When Zn2SSe (R3m) is calculated with PBE, the volume per atom is 21.9 Å³/atom.
When MgCd3Zn2O6 (P3m1) is calculated with PBE, the volume per atom is 14.6 Å³/atom.
We ran r2SCAN on hexagonal Y2GaP3 (No. 187) and found that its volume per atom is 21.4 Å³/atom.
When rhombohedral PbTiS3 (No. 160) (+2% strain applied along the [11-20] axis) is calculated with LDA, the volume per atom is 20.6 Å³/atom.
We ran PET-OMat-S (machine-learned potential) on rhombohedral VNbSiN (No. 160) (under 3 GPa) and found that its volume per atom is 12.6 Å³/atom.
When trigonal Ag3Bi2SbSe6 (No. 164) is calculated with SevenNet-l3i5 (machine-learned potential), the volume per atom is 25.0 Å³/atom.
When trigonal HfTiVN3 (No. 156) is calculated with PET-OMAD-S (machine-learned potential), the volume per atom is 9.7 Å³/atom.
When tetragonal GdScSi4 (No. 119) is calculated with MACE-MPA-0 (machine-learned potential), the volume per atom is 18.0 Å³/atom.
When HfZr2VS8 (P3m1) is calculated with rev-vdW-DF2, the volume per atom is 21.0 Å³/atom.
When cubic AuTl3 (No. 223) is calculated with PBEsol, the volume per atom is 25.5 Å³/atom.
We ran PBE on CsPt2Se3 (R-3m) and found that its volume per atom is 30.0 Å³/atom.
We ran PBEsol on tetragonal FeCo2Ni (No. 123) (-0.5% biaxial strain parallel to (100)) and found that its volume per atom is 10.5 Å³/atom.
When Sr4In2PN (Amm2) (-2% uniaxial strain along [100]) is calculated with PBE, the volume per atom is 30.3 Å³/atom.
When cinnabar-type HgTe (+2% biaxial strain parallel to (0001)) is calculated with PET-OMat-S+D3(BJ) (machine-learned potential), the volume per atom is 31.0 Å³/atom. Experiment gives unstrained HgTe (F-43m) a volume of 33.70 Å³/atom (diffraction).
We ran r2SCAN on tetragonal ordered InAs0.5Sb0.5 (No. 115) and found that its volume per atom is 31.8 Å³/atom.
When monoclinic PtCo3Ge2Si2 (No. 6) (under 6 GPa) is calculated with r2SCAN, the volume per atom is 12.7 Å³/atom.
We ran MACE-MPA-0 (machine-learned potential) on monoclinic TaVO4 (No. 14) and found that its volume per atom is 11.5 Å³/atom.
We ran PET-OMat-S+D3(BJ) (machine-learned potential) on MgZnO2 (Pmc21) (-2% uniaxial strain along [100]) and found that its volume per atom is 11.9 Å³/atom.
When Li (Im-3m) is calculated with optB88-vdW, the volume per atom is 19.8 Å³/atom. In the lab, it shows a volume of 21.61 Å³/atom (293 K, diffraction).
When trigonal MgCdHg4O6 (No. 156) is calculated with revPBE, the volume per atom is 17.6 Å³/atom.
When orthorhombic ordered PtGe0.25Si0.75 (No. 26) is calculated with PET-OMAD-S (machine-learned potential), the volume per atom is 15.2 Å³/atom.
When In2GaP2Sb (Imm2) is calculated with r2SCAN, the volume per atom is 26.6 Å³/atom.
We ran PBE on monoclinic NiSnP2O8 (No. 12) and found that its volume per atom is 11.6 Å³/atom.
When trigonal CaMgTe2 (No. 156) is calculated with PBEsol, the volume per atom is 38.1 Å³/atom.
We ran PET-OMat-S+D3(BJ) (machine-learned potential) on rhombohedral AgNbO3 (No. 161) and found that its volume per atom is 12.5 Å³/atom. Experiment gives AgNbO3 (Pbcm) a volume of 12.15 Å³/atom (292 K, diffraction).
When MgGaAlO4 (Imma) (+1% biaxial strain in the (001) plane) is calculated with PBE, the volume per atom is 10.3 Å³/atom.
When hexagonal CrSe2 (No. 194) (-2% biaxial strain parallel to (0001)) is calculated with rev-vdW-DF2, the volume per atom is 18.2 Å³/atom.
We ran PBE+D4 on rhombohedral ordered In0.25Ga0.5Al0.25As (No. 160) and found that its volume per atom is 24.4 Å³/atom.
We ran AM05 on trigonal ordered Sn1.5Si0.5C (No. 156) (under 3 GPa) and found that its volume per atom is 17.8 Å³/atom.
When CsCl-type HfRu is calculated with AM05, the volume per atom is 16.4 Å³/atom. Experiment gives HfRu (Pm-3m) a volume of 16.90 Å³/atom (diffraction).
When tetragonal MgSnSTe (No. 123) (under 0.5 GPa) is calculated with PBE, the volume per atom is 25.8 Å³/atom.
When hcp Re (No. 194) is calculated with PBEsol, the volume per atom is 14.6 Å³/atom. In the lab, Re (P63/mmc) shows a volume of 14.71 Å³/atom (diffraction).